[GGA-PBEsol] MgV2CN2 (P6_3/mmc): bulk modulus = 258 GPa
[r²SCAN] In4Bi3 (I-43d): bulk modulus = 46 GPa
[GGA-PBEsol] YNiAs (P6_3/mmc): bulk modulus = 119 GPa
[r2SCAN+rVV10] MoCoGa (F-43m): bulk modulus = 207 GPa
[r2SCAN+rVV10] CdZnSeS (P3m1): bulk modulus = 64 GPa
[r²SCAN] RbKAl2O4 (Pbca): bulk modulus = 74 GPa
[r2SCAN+U] NiWO4 (P-1): bulk modulus = 138 GPa [expt.: NiWO4 (monoclinic wolframite, P2/c): bulk modulus 137 GPa (powder, high-pressure synchrotron XRD)]
[r²SCAN] CaGeSeO6 (P-6c2): bulk modulus = 129 GPa
[r²SCAN] Pb2Lu2O5 (P-4m2): bulk modulus = 42 GPa
[GGA-PBEsol] CaTiTaVCo2RuSb4 (R3m): bulk modulus = 111 GPa
[r²SCAN] TaSb2 (C2/m): bulk modulus = 109 GPa [expt.: bulk modulus 131.2 GPa (monoclinic, third-order Birch-Murnaghan fit, high-pressure synchrotron XRD)]
[r²SCAN] Mg2Cd4Ge2Te3Se5 (P3m1): bulk modulus = 45 GPa
[r²SCAN] Cd5OS4 (I-4m2): bulk modulus = 67 GPa
[r²SCAN] Cr4C3N (P-6m2): bulk modulus = 370 GPa
[GGA-PBEsol] CuNi5S4 (C2): bulk modulus = 138 GPa
[r2SCAN+U] BaMoO4 (P2_1/c): bulk modulus = 44 GPa [expt.: BaMoO4 (scheelite, I41/a): bulk modulus 56 GPa (high-pressure synchrotron powder X-ray diffraction)]